Calculated properties

rock salt CaSe by revTPSS -> orientation-averaged shear modulus G 34.5 GPa, effective isotropic Young modulus Y 84.0 GPa, ν_iso 0.218, C11 114 GPa, C12 17.6 GPa, C13 17.6 GPa
hcp Y by DFT-r2SCAN -> B_0 42 GPa [measured: bulk modulus = 41 GPa (293 K, adiabatic)]
Ba3GeS5 in Pnma by PBE0 -> cell parameter a 12.097 Å, length of lattice vector b 9.568 Å, c-axis length 8.683 Å [measured: a = 12.053, b = 9.55, c = 8.598 Å (296 K, diffraction, on the paper's own axes)]
B2 NiGa in Pm-3m by r2SCANh -> cell parameter a 2.869 Å [measured: a = 2.87 Å (B2)]
PdCrO2 in R-3m by DFT-HSE06 -> volume per atom 11.2 Å³/atom
GaP by rVV10 -> calculated smallest valence-to-conduction band separation at the same k-point 1.31 eV [measured: smallest direct gap = 2.9 eV (0 K)]
CaMgSi in Pnma by BLYP -> cell parameter a 7.555 Å, length of lattice vector b 4.456 Å, c-axis length 8.393 Å [measured: a = 7.475, b = 4.427, c = 8.315 Å (296 K, diffraction, on the paper's own axes)]
Li2ZnGe in F-43m, structure relaxed at the r²SCAN level by G0W0@r2SCAN -> calculated bandgap energy 0.41 eV
orthorhombic LuFeO3 by DFT (LDA) -> μ_spin(Fe) 0.80 Bohr magnetons [measured: LuFeO3 (P63cm): ordered moment = 2.84 μB (for Fe, at 6 K, by neutron diffraction, on a bulk sol-gel sample)]
NbBr5 in P-1 by vdW-DF-cx -> cell parameter a 6.494 Å, length of lattice vector b 7.071 Å, c-axis length 9.600 Å, interaxial angle alpha 109.07 degrees, crystallographic angle β 90.87 degrees, angle between the a and b axes 116.11 degrees
VMoO5 in P4/n by B3LYP -> formation energy -2.43 eV per atom
α-NbO2 by revPBE+D3 -> electronic dielectric constant 12.6 [measured: electronic permittivity = 7.4 (low-temperature tetragonal, along c, 298 K, IR reflectance oscillator fit)]
cubic perovskite CaZrO3, structure relaxed at the r²SCAN level by RPA -> energy required to separate the solid into free neutral atoms 6.35 eV per atom
beta-NaFeO2 by DFT-r2SCAN -> cell parameter a 5.669 Å, length of lattice vector b 7.066 Å, c-axis length 5.370 Å [measured: a = 5.672, b = 7.136, c = 5.377 Å (diffraction, on the paper's own axes)]
NaIn(TeO3)2 in Pbca, on the r2SCAN structure by DFT-HSE06 -> calculated smallest valence-to-conduction band separation at the same k-point 4.34 eV
beta-Ag8SnSe6 by MS2 (remark: it relaxed far from the starting structure) -> cell parameter a 8.021 Å, length of lattice vector b 7.735 Å, c-axis length 10.912 Å [measured: a = 11.07 Å (β', 298 K, on the paper's own axes)]
GaMo4S8 in F-43m by B3LYP -> μ_spin(Mo) 0.18 Bohr magnetons
Sr2CuO2Br2 in I4/mmm by r2SCANh -> μ_spin(Cu) 0.62 Bohr magnetons
CrB in Cmcm by DFT-r2SCAN -> formation energy -0.42 eV per atom [measured: formation enthalpy = -75.4 kJ/mol, or -0.391 eV/atom (orthorhombic)]
Ruddlesden-Popper Sr2TiO4 in I4/mmm by DFT-PBEsol -> volume per atom 13.4 Å³/atom [measured: volume = 13.58 Å³/atom (diffraction)]
Zr2SnC MAX phase by optB88-vdW -> orientation-averaged shear modulus G 81.3 GPa, effective isotropic Young modulus Y 202 GPa, ν_iso 0.244, C11 228 GPa, C12 69.7 GPa, C13 88.5 GPa [measured: Young's modulus = 178 GPa (211 MAX phase)]
Tl2TeBr6 in P4/mnc, geometry from r2SCAN plus rVV10 nonlocal correlation by G0W0@r2SCAN, plus r2SCAN's shift by spin-orbit coupling -> calculated smallest valence-to-conduction band separation at the same k-point 3.26 eV [measured: optical gap = 2.06 eV (optical)]
NaH3Se2O6 in P2_1/c by revTPSS -> formation energy -0.94 eV per atom [measured: formation enthalpy = -1316.6 kJ/mol, or -1.1372 eV/atom (single crystal, 298.15 K, solution/reaction calorimetry)]
AlB2-type TiB2 in P6/mmm by optB88-vdW -> formation energy -1.06 eV per atom [measured: formation enthalpy = -72 kcal/mol (298 K)]